Q: What does BLYP give for V2WC [Cmcm] (+3% strain applied along the [100] axis)?
A: The density of states within about 0.2 eV of the Fermi energy is 0.502 states/eV per atom.

Task: estimate the SG4 result for rhombohedral BaBiO3 [R-3] (+2.4% shear strain between [0001] and [11-20]) (remark: doubtful: the cells may differ in a second way, such as a distortion that only some of them made, so their differences needn't come from the stated change).
Answer: computed Eg (direct) 1.229 eV

Q: What does r²SCAN give for HfPd7 [Fm-3m] (at 1.5 GPa)?
A: The volume per atom is 15 A^3/atom.

Q: What does r²SCAN give for Cs2CrClBr5 [I4mm]?
A: The magnetic moment per atom is 0.2 μB per atom.

Q: What does GGA-PBEsol give for K3AsS4 [I-42m]?
A: The volume per atom is 35 A^3/atom.

Q: What does MS-B86bl give for MoVPt2Te8 [P2] (remark: doubtful)?
A: The magnetic moment per atom is 0.0 μB per atom.

Q: What does r²SCAN give for pseudobrookite TiGa2O5?
A: The onset of the high-absorption region (α ≥ 10/μm) is 3.926 eV, the reflectivity R(λ = 589 nm) is 13.78 %, the index of refraction at 589 nm is 2.181, the Im(ñ) at 589 nm is 0.000, the index of refraction at 193 nm is 2.611 and the Im(ñ) at 193 nm is 0.934.

Q: What does r²SCAN give for V2TiSrO8 [P-3m1]?
A: The effective mass of electrons is 1.09 m₀.

Q: What does GGA-PBEsol give for Zr2HfC2 [P3m1]?
A: The density of states within about 0.2 eV of the Fermi energy is 0.250 states/eV per atom.

Task: estimate the HSE06 result for NaKRbSb [P63mc].
Answer: computed VBM–CBM gap 0.9 eV

Q: What does LDA give for ReV [Imma]?
A: The density of states within about 0.2 eV of the Fermi energy is 0.558 states/eV per atom and the average Fermi velocity is 5.635 10⁵ m/s.

Q: What does GGA-PBEsol give for SrB2PbS6 [R-3]?
A: The volume per atom is 23 A^3/atom.

Task: estimate the PET-OMat-S (machine-learned potential) result for ZnHgBe2SeTe3 [Pmm2].
Answer: Voigt–Reuss–Hill shear modulus 25.81 GPa, Hill-averaged Young's modulus 65.86 GPa, Poisson's ratio (Voigt–Reuss–Hill average) 0.276, isotropic aggregate VP 3.749 km/s, transverse elastic wave velocity in the polycrystal 2.086 km/s and Debye temperature from elastic constants 233.2 K

Task: estimate the GGA-PBEsol result for Mg5SeTe4 [I-4].
Answer: volume per atom 32 A^3/atom

Q: What does PET-MAD-S 1.6 (machine-learned potential) give for CoB [Pnma] (-0.75% (100) biaxial strain)?
A: The volume per atom is 7 A^3/atom.
Experiment gives unstrained CoB (Pnma) a volume of 7.86 Å³/atom (diffraction).

Q: What does SevenNet-l3i5 (machine-learned potential) give for Ga3Rh2Mg2 [C2/m] (remark: doubtful: it relaxed to a cell whose proportions differ from the given one's by over 8%; without LO-TO splitting)?
A: The maximum zone-center phonon frequency (no LO-TO splitting) is 226 cm-1.